Computed values

Within r2SCAN meta-GGA, orthorhombic LuYAl2O6 (lutetium yttrium aluminum oxide) [No. 26] is found to have a heat of formation of -3.62 eV atom⁻¹. Within r2SCAN meta-GGA, Pt2Si3 [P63/mmc] is found to have a flat-surface solar absorptance of 43 %, a Q_LSP (−ε′/ε″) at 633 nm of 0.03, an optical reflectivity at a wavelength of 633 nm of 46 %, a visible light transmittance of a film 10 nm thick of 35 %, a difference in %R between polarizations (λ = 633 nm) of 2 points and a mean interband contribution to Im ε between 800 and 2500 nm of 20.6. Experimentally, SrCrF6 (R-3m) has a volume of 12.52 Å³/atom (diffraction). SrCrF6 [P-1] was studied in r2SCAN+U, where its average volume per atom equals 12.3 Å3/atom. cubic Pd-In-Sn compound Pd2InSn [No. 225] was studied in r2SCAN meta-GGA, where its calculated density equals 10.37 g/cm³, its cohesive energy per atom equals 3.91 eV atom⁻¹ and its density of states at the Fermi level equals 0.293 per eV per atom. Within isotropic Eliashberg theory in PBEsol, CaPtH2 [P4/mmm] is found to have a superconducting transition temperature from isotropic Eliashberg theory of 0.5 K. Within r2SCAN meta-GGA, orthorhombic Ni3O4 (nickel oxide) [No. 65] is found to have a calculated density of 5.84 g/cm³ and a cohesive energy per atom of 4.73 eV atom⁻¹. rhombohedral B2CdO6Ti [No. 148] was studied in r2SCAN meta-GGA, where its net spin moment equals 0.00 μ_B/atom. Within r2SCAN meta-GGA, rhombohedral Ba-Pb-Sn compound BaPbSn2 [No. 166] is found to have a flat-surface solar absorptance of 34 %, a Q_LSP (−ε′/ε″) at 800 nm of 0.41, an optical reflectivity at a wavelength of 800 nm of 65 %, a visible light transmittance of a film 10 nm thick of 27 % and a difference in %R between polarizations (λ = 800 nm) of 24 points. cubic Cu4TiTe4 (copper titanium telluride) [No. 215] was studied in r2SCAN+rVV10, where its maximum eigenvalue of the hole effective-mass tensor equals 0.81 m0, its energy separation to the next band at the valence band maximum equals 0.00 eV, its minimum energy separation to the next conduction band for states near the CBM equals 0.02 eV, its closest approach in energy of the top valence band to the next lower band around the VBM equals 0.00 eV and its electron Fermi surface complexity factor equals 8.6. Within r2SCAN+rVV10, from the optical spectrum, orthorhombic ScRhP (scandium rhodium phosphide) [No. 62] is found to have a plasma frequency ω_p of the free electrons of 2.93 eV. Within r2SCAN meta-GGA, tetragonal Br3I5Rb2Tl2 [No. 99] (remark: without LO-TO splitting) is found to have a highest Γ-point phonon frequency of 175 cm^-1. tetragonal Zn4PdO5 (zinc palladium oxide) [No. 131] was studied in r2SCAN meta-GGA, where its net spin moment equals 0.00 μ_B/atom.